rhombohedral C6F15P (space group #148), at p = 6 GPa by r2SCAN+D3(BJ) → atomic volume 10.1 Å³ per atom [experimental value: C6F15P (R-3) at ambient pressure: volume = 12.85 Å³/atom (100 K, diffraction)]
orthorhombic In5P2Sb3 (space group #71) by PET-MAD-S 1.6 (machine-learned potential) → atomic volume 25.1 Å³ per atom
hexagonal Ca2In (space group #189) by DFT-r2SCAN → atomic volume 33.0 Å³ per atom [experimental value: Ca2In (Pnma): volume = 32.53 Å³/atom (diffraction)]
orthorhombic Na2InGaTe4 (space group #25) by SevenNet-l3i5 (machine-learned potential) → atomic volume 37.8 Å³ per atom